Within PET-MAD-S 1.6 (machine-learned potential), orthorhombic Si7C [Pmm2] is found to have a volume of 17 Å³ per atom.
Within r²SCAN+rVV10, hexagonal K4Na2AsP [P-6m2] is found to have a volume of 31 Å³ per atom.
orthorhombic RhPt2Zn intermetallic [Cmmm] (-4.5% biaxial strain in the (001) plane) was studied in HSEsol, where its volume equals 13 Å³ per atom.
orthorhombic magnesium zinc oxide Mg3ZnO4 [Cmmm] (at 6 GPa) was studied in PET-MAD-S 1.6 (machine-learned potential), where its volume equals 9 Å³ per atom.
hexagonal NbPtCu intermetallic [P-6m2] was studied in r²SCAN+SOC, where its volume equals 15 Å³ per atom.
Within BEEF-vdW, rhombohedral RhCu intermetallic [R-3m] is found to have a volume of 13 Å³ per atom.
hexagonal rubidium cadmium trichloride (RbCdCl3) [P6_3/mmc] was studied in r²SCAN+D3(BJ)-ATM+SOC, where its volume equals 28 Å³ per atom. Experimentally, RbCdCl3 (Pnma) has a volume of 26.90 Å³/atom (diffraction).
Within DFT (LDA), rhombohedral Mo2Cr3Fe intermetallic [R-3m] (at 8 GPa) is found to have a volume of 12 Å³ per atom.
Within DFT (r2SCAN), tetragonal B3N2P [I-4m2] (-0.75% biaxial strain in the (110) plane) is found to have a volume of 8 Å³ per atom.
Within revTPSS, tetragonal zircon bismuth vanadium tetraoxide [I4_1/amd] (+1.5% uniaxial strain along [001]) is found to have a volume of 15 Å³ per atom. When unstrained BiVO4 (I41/amd) is measured, the volume is 14.63 Å³/atom (diffraction).
Within hybrid DFT (HSE06), tetragonal YTiInAl intermetallic [P4mm] (remark: not the ground state) is found to have a volume of 21 Å³ per atom.
Within AM05, tetragonal hafnium manganese phosphide HfMn3P2 [I4mm] is found to have a volume of 13 Å³ per atom.
trigonal Pt2SSe3 [P-3m1] was studied in DFT (LDA) (remark: doubtful: it relaxed to a cell whose proportions differ from the given one's by over 8%), where its volume equals 19 Å³ per atom.
cubic RhAu3 intermetallic [Pm-3m] was studied in PET-OMAD-S (machine-learned potential), where its volume equals 16 Å³ per atom.
Within DFT-PBEsol, orthorhombic VWRhAg intermetallic [Pmmm] is found to have a volume of 14 Å³ per atom.
Within TM, Al3Ga2As5 [Imm2] is found to have a volume of 23 Å³ per atom.
ZrTaC [P21/m] was studied in vdW-DF2, where its volume equals 16 Å³ per atom.
tetragonal magnesium germanium nitride (MgGeN2) [I-42d] was studied in DFT (r2SCAN), where its volume equals 12 Å³ per atom.
trigonal TiSi4C5 [P3m1] was studied in DFT (LDA), where its volume equals 11 Å³ per atom.
rhombohedral zinc silicon nitride (ZnSiN2) [R3m] was studied in BLYP+D3(BJ), where its volume equals 11 Å³ per atom.
Within r²SCAN+rVV10, trigonal Ge2Bi2S5 [P-3m1] is found to have a volume of 23 Å³ per atom.
Within hybrid DFT (HSE06), InGaAl2N3P [Pm] is found to have a volume of 14 Å³ per atom.
Within HISS, trigonal WCrSi2C4 [P3m1] is found to have a volume of 11 Å³ per atom.
Within OFR2, trigonal calcium lead selenide Ca2PbSe3 [P-3m1] is found to have a volume of 26 Å³ per atom.